DFT results

wurtzite InSb / DFT-r2SCAN / unit-cell parameter a: 4.625 Å / unit-cell parameter c: 7.614 Å / theoretical density: 5.570 g cm⁻³ / average nearest-neighbor distance: 2.838 Å / closest interatomic contact involving indium: 2.838 Å; vs measured: InSb (P63mc): a = 4.571, c = 7.522 Å (nanostructure, X-ray diffraction); InSb (cubic, F-43m): density 5.775 g/cm³ (300 K)
Si3Ge2Sn in P3m1, [1-100] axis strained uniaxially by +2.25% / DFT-PBEsol / unit-cell parameter a: 4.091 Å / unit-cell parameter c: 19.70 Å / theoretical density: 4.111 g cm⁻³ / average nearest-neighbor distance: 2.434 Å / shortest bond length from Ge to its first coordination sphere: 2.397 Å / longest center-to-vertex distance in the Ge coordination polyhedron: 2.644 Å
Mo5Si3 in P63/mcm, [0001] axis strained uniaxially by -2% / DFT-r2SCAN / unit-cell parameter a: 7.310 Å / unit-cell parameter c: 4.942 Å / theoretical density: 8.189 g cm⁻³ / average nearest-neighbor distance: 2.506 Å / shortest bond length from Mo to its first coordination sphere: 2.471 Å / longest center-to-vertex distance in the Mo coordination polyhedron: 3.086 Å; vs measured: unstrained Mo5Si3 (hexagonal, P63/mcm): a = 7.271, c = 4.992 Å (stabilized by carbon), density 8.17 g/cm³ (stabilized by carbon)
As4SeS in Pc / rev-vdW-DF2 / unit-cell parameter a: 6.373 Å / length of lattice vector b: 10.72 Å / unit-cell parameter c: 3.921 Å / theoretical density: 5.157 g cm⁻³ / average nearest-neighbor distance: 2.410 Å / cell angle beta (conventional cell): 99.25 °
L10 CoPd, -1% (001) biaxial strain / DFT-PBEsol / unit-cell parameter a: 2.603 Å / unit-cell parameter c: 3.728 Å / theoretical density: 10.87 g cm⁻³ / average nearest-neighbor distance: 2.603 Å / shortest bond length from Pd to its first coordination sphere: 2.603 Å / longest center-to-vertex distance in the Pd coordination polyhedron: 2.619 Å
Sn5STe4 in I4/mmm, -0.5% (001) biaxial strain / DFT-PBE / unit-cell parameter a: 4.451 Å / unit-cell parameter c: 31.47 Å / theoretical density: 6.053 g cm⁻³ / average nearest-neighbor distance: 3.063 Å / shortest bond length from Te to its first coordination sphere: 3.129 Å / longest center-to-vertex distance in the Te coordination polyhedron: 3.337 Å
CrNi3 in R-3m, -2.4% (0001) biaxial strain / DFT-PBE / unit-cell parameter a: 2.430 Å / unit-cell parameter c: 24.97 Å / theoretical density: 8.898 g cm⁻³ / average nearest-neighbor distance: 2.430 Å / shortest bond length from Ni to its first coordination sphere: 2.430 Å / longest center-to-vertex distance in the Ni coordination polyhedron: 2.518 Å
InBSb2 in R3m, under 3 GPa pressure / DFT-r2SCAN / unit-cell parameter a: 4.059 Å / unit-cell parameter c: 21.03 Å / theoretical density: 6.128 g cm⁻³ / average nearest-neighbor distance: 2.410 Å
Co20Al3C6 in Fm-3m / DFT-PBE / unit-cell parameter a: 10.33 Å
CaFe2O4 in Cmcm, [001] axis strained uniaxially by -2% / DFT-PBEsol / unit-cell parameter a: 3.100 Å / length of lattice vector b: 9.499 Å / unit-cell parameter c: 9.538 Å / theoretical density: 5.103 g cm⁻³ / average nearest-neighbor distance: 1.968 Å / shortest bond length from O to its first coordination sphere: 1.871 Å; vs measured: unstrained CaFe2O4 (Pnma): density 4.68 g/cm³
RuNiGeSi in Pm, -2% (001) biaxial strain / DFT-PBE / unit-cell parameter a: 5.564 Å / length of lattice vector b: 3.047 Å / unit-cell parameter c: 6.309 Å / theoretical density: 8.089 g cm⁻³ / average nearest-neighbor distance: 2.364 Å / shortest bond length from Si to its first coordination sphere: 2.325 Å
HfZr2N3 in P2/m / DFT-PBE / unit-cell parameter a: 5.605 Å / length of lattice vector b: 3.228 Å / unit-cell parameter c: 7.927 Å / theoretical density: 9.330 g cm⁻³ / average nearest-neighbor distance: 2.273 Å / cell angle beta (conventional cell): 90.09 °
normal spinel Mg2TiO4 in Fd-3m, at 7.5 GPa / DFT-PBEsol / unit-cell parameter a: 8.261 Å / theoretical density: 3.782 g cm⁻³ / average nearest-neighbor distance: 1.885 Å / shortest bond length from O to its first coordination sphere: 1.821 Å / longest center-to-vertex distance in the O coordination polyhedron: 1.821 Å / volumetric strain: -4.191 %; vs measured: Mg2TiO4 (Fd-3m) at ambient pressure: density 3.52 g/cm³ (293 K); Mg2TiO4 (inverse spinel, Fd-3m) at ambient pressure: a = 8.445 Å
HfCl3 in P63/mcm / r2SCAN+D3(BJ) / unit-cell parameter a: 6.320 Å / unit-cell parameter c: 5.910 Å / theoretical density: 4.628 g cm⁻³ / average nearest-neighbor distance: 2.510 Å / shortest bond length from Cl to its first coordination sphere: 2.510 Å / longest center-to-vertex distance in the Cl coordination polyhedron: 2.510 Å
Ti6VC2N5 in R3m, +1.5% (0001) biaxial strain / DFT-PBEsol / unit-cell parameter a: 3.027 Å / unit-cell parameter c: 50.49 Å / theoretical density: 5.373 g cm⁻³ / average nearest-neighbor distance: 2.107 Å / shortest bond length from V to its first coordination sphere: 2.066 Å / longest center-to-vertex distance in the V coordination polyhedron: 2.107 Å
CaCr2Ga2O7 in C2/c / PBE+U / unit-cell parameter a: 13.52 Å / length of lattice vector b: 9.143 Å / unit-cell parameter c: 5.751 Å / cell angle beta (conventional cell): 102.7 °
Ca2FeNbO6 in P4/mmm / DFT-PBE / unit-cell parameter a: 3.917 Å / unit-cell parameter c: 7.895 Å / theoretical density: 4.454 g cm⁻³ / average nearest-neighbor distance: 2.080 Å
CsInVF5 in Imma / PBE+U / unit-cell parameter a: 6.505 Å / length of lattice vector b: 8.039 Å / unit-cell parameter c: 12.81 Å
InGaTe2 in P-6m2, -0.8% biaxial strain in the (0001) plane / PBE+D3(BJ) / unit-cell parameter a: 4.149 Å / unit-cell parameter c: 17.19 Å / theoretical density: 5.700 g cm⁻³ / average nearest-neighbor distance: 2.684 Å / shortest bond length from Te to its first coordination sphere: 2.700 Å / longest center-to-vertex distance in the Te coordination polyhedron: 2.818 Å
MoCoSi in Amm2, [001] axis strained uniaxially by +0.5% / DFT-PBEsol / unit-cell parameter a: 7.367 Å / length of lattice vector b: 4.783 Å / unit-cell parameter c: 8.176 Å / theoretical density: 8.436 g cm⁻³ / average nearest-neighbor distance: 2.400 Å / shortest bond length from Mo to its first coordination sphere: 2.656 Å
cubic InAs in F-43m / DFT-PBE / unit-cell parameter a: 6.173 Å / theoretical density: 5.357 g cm⁻³ / average nearest-neighbor distance: 2.673 Å / shortest bond length from As to its first coordination sphere: 2.673 Å / longest center-to-vertex distance in the As coordination polyhedron: 2.673 Å; vs measured: a = 6.058 Å (298 K), density 5.667 g/cm³ (zincblende)
LaYAl2O6 in R32, -0.5% (0001) biaxial strain / DFT-PBE / unit-cell parameter a: 5.336 Å / unit-cell parameter c: 13.03 Å / theoretical density: 5.857 g cm⁻³ / average nearest-neighbor distance: 1.997 Å / shortest bond length from O to its first coordination sphere: 1.901 Å / longest center-to-vertex distance in the O coordination polyhedron: 1.925 Å
TlCoVO4 in Cm / PBE+U / unit-cell parameter a: 10.93 Å / length of lattice vector b: 6.266 Å / unit-cell parameter c: 6.350 Å / cell angle beta (conventional cell): 125.5 °
Zr2TaNb2N5 in R3m / DFT-PBEsol / unit-cell parameter a: 3.149 Å / unit-cell parameter c: 38.35 Å / theoretical density: 9.367 g cm⁻³ / average nearest-neighbor distance: 2.206 Å / shortest bond length from Nb to its first coordination sphere: 2.199 Å / longest center-to-vertex distance in the Nb coordination polyhedron: 2.224 Å